First-principles data

When famatinite Cu3SbS4 (space group I-42m) (+1.5% biaxial strain in the (100) plane) is calculated with DFT (r2SCAN), the lattice parameter c is 10.90 Å, the mass per unit volume is 4.674 g/cm3, the average nearest-neighbor distance ⟨d_NN⟩ is 2.315 Å, the shortest S nearest-neighbour distance is 2.294 Å, the longest center-to-vertex distance in the S coordination polyhedron is 2.446 Å and the out-of-plane strain ε_⊥ for the (100) orientation is -1.913 %. When unstrained Cu3SbS4 (I-42m) is measured, a = 5.391, c = 10.763 Å (diffraction). When unstrained Cu3SbS4 (famatinite, I-42m) is measured, the density is 4.687 g/cm³ (299 K, X-ray density).

We ran DFT (PBEsol) on NiPdSi2 (space group Pmm2) and found that its lattice parameter c is 14.61 Å, its mass per unit volume is 7.235 g/cm3 and its average nearest-neighbor distance ⟨d_NN⟩ is 2.343 Å.

When C2TaV (space group P-6) (-2.4% biaxial strain parallel to (11-20)) is calculated with DFT (PBE), the lattice parameter c is 5.742 Å, the mass per unit volume is 9.742 g/cm3, the average nearest-neighbor distance ⟨d_NN⟩ is 2.051 Å, the shortest Ta nearest-neighbour distance is 2.108 Å, the longest center-to-vertex distance in the Ta coordination polyhedron is 2.224 Å and the out-of-plane strain ε_⊥ for the (11-20) orientation is 4.027 %.

When ordered Ta0.5Nb0.5C (space group P-6m2) (+2.4% biaxial strain parallel to (10-10)) is calculated with DFT (PBE), the lattice parameter c is 10.98 Å, the mass per unit volume is 10.43 g/cm3, the average nearest-neighbor distance ⟨d_NN⟩ is 2.231 Å, the shortest Ta nearest-neighbour distance is 2.195 Å, the longest center-to-vertex distance in the Ta coordination polyhedron is 2.356 Å and the out-of-plane strain ε_⊥ for the (10-10) orientation is -1.422 %.

When HfO8Si2Zr (space group I-4m2) (uniaxially strained by -2.4% along [100]) is calculated with DFT (PBEsol), the lattice parameter c is 6.020 Å, the mass per unit volume is 5.899 g/cm3, the average nearest-neighbor distance ⟨d_NN⟩ is 1.701 Å, the shortest O nearest-neighbour distance is 1.627 Å, the longest center-to-vertex distance in the O coordination polyhedron is 1.630 Å and the average transverse strain is 0.472 %.

When Al8CuMo2Ni (space group P4/mmm) (-2.4% biaxial strain parallel to (100)) is calculated with DFT (PBEsol), the lattice parameter c is 5.386 Å, the mass per unit volume is 4.383 g/cm3, the average nearest-neighbor distance ⟨d_NN⟩ is 2.526 Å, the shortest Al nearest-neighbour distance is 2.516 Å, the longest center-to-vertex distance in the Al coordination polyhedron is 3.169 Å and the out-of-plane strain ε_⊥ for the (100) orientation is 2.513 %.

When SrCdSi3 (space group I4mm) is calculated with DFT (PBE) (remark: doubtful), the lattice parameter c is 10.04 Å.

When AlAsGa2Li2 (space group P3m1) (-1.5% biaxial strain parallel to (10-10)) is calculated with DFT (PBEsol), the lattice parameter c is 6.667 Å, the mass per unit volume is 4.008 g/cm3, the average nearest-neighbor distance ⟨d_NN⟩ is 2.634 Å, the shortest Li nearest-neighbour distance is 2.759 Å, the longest center-to-vertex distance in the Li coordination polyhedron is 3.096 Å and the out-of-plane strain ε_⊥ for the (10-10) orientation is 1.403 %.

We ran DFT (PBEsol) on N5Nb2Ti2V (space group I4mm) (+1% biaxial strain parallel to (100)) and found that its lattice parameter c is 21.56 Å, its mass per unit volume is 6.816 g/cm3, its average nearest-neighbor distance ⟨d_NN⟩ is 2.096 Å, its shortest Nb nearest-neighbour distance is 2.083 Å, its longest center-to-vertex distance in the Nb coordination polyhedron is 2.244 Å and its out-of-plane strain ε_⊥ for the (100) orientation is -0.846 %.

We ran DFT (PBEsol) on Ba2O6TiZr (space group P4/mmm) (-0.8% biaxial strain parallel to (100)) and found that its lattice parameter c is 4.073 Å, its mass per unit volume is 6.290 g/cm3, its average nearest-neighbor distance ⟨d_NN⟩ is 2.166 Å, its shortest Zr nearest-neighbour distance is 2.037 Å, its longest center-to-vertex distance in the Zr coordination polyhedron is 2.097 Å and its out-of-plane strain ε_⊥ for the (100) orientation is 0.518 %.

When BaCPd2Se (space group P4mm) (+1% biaxial strain parallel to (100)) is calculated with DFT (PBEsol), the lattice parameter c is 6.369 Å, the mass per unit volume is 7.700 g/cm3, the average nearest-neighbor distance ⟨d_NN⟩ is 2.463 Å, the shortest Ba nearest-neighbour distance is 3.202 Å, the longest center-to-vertex distance in the Ba coordination polyhedron is 3.366 Å and the out-of-plane strain ε_⊥ for the (100) orientation is -0.972 %.

We ran DFT (PBEsol) on ordered Sn0.5Ge0.5 (space group P6_3/mmc) (remark: doubtful) and found that its lattice parameter c is 6.877 Å.

When defect chalcopyrite CdAl2S4 (space group I-4) (+1% biaxial strain in the (110) plane) is calculated with DFT (PBEsol), the lattice parameter c is 10.27 Å, the mass per unit volume is 3.121 g/cm3, the average nearest-neighbor distance ⟨d_NN⟩ is 2.305 Å, the shortest Al nearest-neighbour distance is 2.268 Å, the longest center-to-vertex distance in the Al coordination polyhedron is 2.275 Å and the out-of-plane strain ε_⊥ for the (110) orientation is -0.635 %. Experimentally, unstrained CdAl2S4 (I-4) has a = 5.552, c = 10.103 Å (diffraction) and a density of 3.04 g/cm³ (direct experimental density, not x-ray).

We ran DFT (PBE) on HgSbS2 (space group R-3m) (remark: doubtful) and found that its lattice parameter c is 20.45 Å.

When CGeSi2 (space group Cm) is calculated with DFT (PBEsol), the lattice parameter c is 5.996 Å, the mass per unit volume is 3.917 g/cm3, the average nearest-neighbor distance ⟨d_NN⟩ is 2.048 Å, the conventional unit cell angle β is 108.7 deg, the shortest C nearest-neighbour distance is 1.888 Å and the longest center-to-vertex distance in the C coordination polyhedron is 2.095 Å.

We ran DFT (PBEsol) on Co5Ir5Ru2 (space group P3m1) (+3% biaxial strain parallel to (10-10)) and found that its lattice parameter c is 25.46 Å, its mass per unit volume is 15.39 g/cm3, its average nearest-neighbor distance ⟨d_NN⟩ is 2.568 Å, its shortest Co nearest-neighbour distance is 2.487 Å, its longest center-to-vertex distance in the Co coordination polyhedron is 2.737 Å and its out-of-plane strain ε_⊥ for the (10-10) orientation is -1.853 %.